Calculated properties

compound; space group; case; functional; result; expt.
monoclinic Ag2 S3 Se1 Si1 Zn1; No. 8; -; HSE06; calculated smallest direct gap 2.117 eV; -
monoclinic Bi1 Ga1 O3; No. 8; under 6 GPa pressure; mTASK; calculated smallest direct gap 4.275 eV; -
trigonal Hg1 Mg2 Te6 Zn3; No. 156; in the Cd2HgZn3Te6 lattice; MS0; calculated smallest direct gap 0.691 eV; -
CdI2-type SiS2; P-3m1; -0.5% uniaxial strain along [11-20]; HSE06+D3; "calculated smallest direct gap 2.923 eV; energy relative to the unstrained cell 0.305 meV/atom; uniaxial stress, positive in tension -1.051 GPa"; -
rhombohedral GaS (gallium(II) sulfide); No. 166; -; DD-RSH-CAM; calculated smallest direct gap 3.099 eV; GaS (3-layer polytype, R-3m): band gap 2.55 eV (film, room-temperature photoluminescence)
SrBaNI; P-3m1; -; MS2; calculated smallest direct gap 1.130 eV; -
Ag2GeTe2S; Cmc21; -; GW (G0W0 from r2SCAN); calculated smallest direct gap 0.825 eV; -
Sc3Y2N5; I4/mmm; -; HSE06; calculated smallest direct gap 1.070 eV; -